Calculated properties

TaWS₄ (space group Cm), +1.2% uniaxial strain along [100] / PBE+D3(BJ) (remark: doubtful: the average over energy may be far from the value at the Fermi level itself, and can even change the other way) / density of states within about 0.4 eV of the Fermi level 0.322 states/eV per atom
InGaSe₂ (space group Pm) / PET-MAD-S 1.6+D3(BJ) (machine-learned potential) / formation energy -0.67 eV per atom
HfZrN₂ (space group P6̄m2), +3.6% uniaxial strain along [0001], other dimensions held / PET-MAD-S 1.6 (machine-learned potential) (remark: without LO-TO splitting) / highest zone-center phonon frequency 590 cm⁻¹
rutile (TiO₂), -0.5% biaxial strain in the (001) plane / PBEsol / volume 10.3 Å³ per atom [measured: unstrained TiO2 (P42/mnm): volume = 10.38 Å³/atom (diffraction)]
Sc₃SiVO₉ (space group P6₃) / PBE+U / largest spin moment on one atom 0.000 μB
TiSi2O6 (space group C2) / WC (remark: doubtful) / mean electron effective mass 5.12 electron masses
RuMoN2 (space group R-3m) / PBE / elastic Debye temperature 446.0 K
PdRuGe (space group P63/mmc), on the lattice of PdNiGe / PBEsol / density of states within about 0.2 eV of the Fermi level 0.699 states/eV per atom
InGa3O6 (space group Cm), at 6 GPa / PBEsol / lattice constant b 3.058 Å / lattice constant c 6.429 Å / density 6.609 g/cm³ / mean distance to the nearest neighbour 1.912 Å / shortest distance from Ga to its first shell of neighbours 1.800 Å
LiCrRu2 (space group Fm-3m) / PBEsol / calculated band gap 0.00 eV
GeSi₃ (space group P6̄m2), +0.75% biaxial strain in the (11-20) plane / Tersoff (force field) / volume 20.9 Å³ per atom
Cr2FeRuN (space group P4/mmm), -1% biaxial strain in the (110) plane / optB88-vdW / density of states within about 0.2 eV of the Fermi level 1.175 states/eV per atom
TiPt₃SSe₇ (space group Pm), at 4 GPa / r²SCAN+D3(BJ) / lattice constant a 6.222 Å / lattice constant b 3.630 Å / lattice constant c 10.35 Å / density 8.656 g/cm³ / mean distance to the nearest neighbour 2.454 Å / shortest distance from Se to its first shell of neighbours 2.472 Å
YSc₂InN₄ (space group I4̄m2) / SevenNet-l3i5 (machine-learned potential) / elastic constant C44 105.9 GPa / Poisson's ratio (Hill average) 0.255 / longitudinal speed of sound in a polycrystal 7.375 km/s / transverse speed of sound in a polycrystal 4.230 km/s / elastic Debye temperature 597.9 K
wurtzite ZnSe (space group P63mc) / WC / hole mass (harmonic mean over directions) 0.237 m_e [measured: ZnSe (phase not stated): hole mass = 0.6 m_e (300 K, zincblende and wurtzite not distinguished)]
orthorhombic SrHfO₃ (space group Pnma) / PBEsol / longest distance from O to its first shell of neighbours 2.080 Å
MoRu (space group R3̄m) / PBEsol / density 11.39 g/cm³ / mean distance to the nearest neighbour 2.728 Å / lattice constant a 2.728 Å / lattice constant c 13.37 Å / mean distance from the Mo site to its 12 nearest neighbours 2.729 Å
Mo₆SbS₈ (space group R3̄), +4.5% biaxial strain in the (0001) plane / PBEsol / volume 18.9 Å³ per atom
Sc₃InN₄ (space group R3̄m), +2.4% uniaxial strain along [1-100] / PET-OMat-S (machine-learned potential) / energy relative to the unstrained cell 6.433 meV/atom / uniaxial stress, positive in tension 7.163 GPa
Hf₄W₃ (space group Imm2) / PET-OMat-S (machine-learned potential) / formation energy 0.31 eV per atom
cubic La₂O₃ / r2SCAN / formation energy -3.68 eV per atom [measured: La2O3 (P-3m1): formation enthalpy = -1797 kJ/mol]
wurtzite InAs / PBEsol / lowest optical phonon at the zone centre (negative if imaginary) 37.93 cm⁻¹
LiAuCl₂ (space group P3m1) / PBE / volume 23.6 Å³ per atom
NiAuPb₄ (space group I422) / MACE-MPA-0 (machine-learned potential) / elastic constant C44 11.98 GPa